compound; space group; system; functional; remark; result; observed
B2 O6 Sr1 Ti1; R-3, rhombohedral; -; DD-r2SCANH with spin-orbit coupling; -; excess of the least direct gap over the band gap by DD-r2SCANH 0.12 eV; -
Al1 Si1 Te3; P-31m, trigonal; -; r2SCAN+rVV10; -; formation energy -0.32 eV/atom; -
Cr3Si-type Nb3Pt; -; -; DFT (r2SCAN); -; "shear modulus 87 GPa; Young's modulus 231 GPa"; -
Cl6 Rb3 Sc1; Fm-3m, cubic; -; DFT (r2SCAN); -; magnetic moment 0.00 μB/atom; -
Nb5C2; C2/c; -; the RPA on formation and cohesion (on r2SCAN's orbitals); -; "cohesive energy by the RPA 7.43 eV per atom; formation energy by the RPA -0.43 eV per atom"; -
Ag1 Cu1 F3; P2_1/c, monoclinic; -; r2SCAN+U+rVV10; -; "density 6.22 g/cm³; energy above competing phases -2 meV/atom"; -
Ba1 Co1 O2; P3_121, trigonal; -; DFT (r2SCAN); -; volume 16.6 Å³/atom; volume 16.62 Å³/atom (diffraction)
Nd2Fe17N3; R-3m; -; DFT (r2SCAN); 4f moments left out; magnetic moment 2.04 μB/atom; -
Sr2CoGe2O7; C2/c; -; PBEsol+DMFT at 600 K, paramagnetic; -; "largest instantaneous local moment along one axis by DMFT 2.88 μB; paramagnet's largest lasting local moment along one axis by DMFT 2.90 μB; gap of the paramagnet by DMFT 3.3 eV"; -
Al1 P1 Rb1; C2/m, monoclinic; -; DFT (r2SCAN); -; magnetic moment 0.00 μB/atom; -
ZrW7; Im-3m; -; DFT (r2SCAN); -; "density 17.44 g/cm³; energy above competing phases 99 meV/atom; cohesive energy 7.63 eV/atom; states at Fermi level 0.36 per eV per atom"; -
Li1 Na1 O6 V2; C2/c, monoclinic; -; the RPA on the volume (on PBEsol's orbitals); -; volume by the RPA 13.41 Å³ per atom; volume 13.27 Å³/atom (diffraction)
Cd1 Cu2 Sn1 Te4; I-42m, tetragonal; -; HSE06+D3; -; calculated band gap 0.86 eV; -
half-Heusler LiMgSb; -; -; hybrid DFT (HSE06); -; calculated least direct gap 2.47 eV; -
Ag2 Hg1 S3 Se1 Si1; Cm, monoclinic; (010) surface plane; DFT (r2SCAN); -; surface energy 0.34 J/m2; -
Ca7 Ge3 N2; I4/mmm, tetragonal; -; DFT (r2SCAN); -; magnetic moment 0.00 μB/atom; -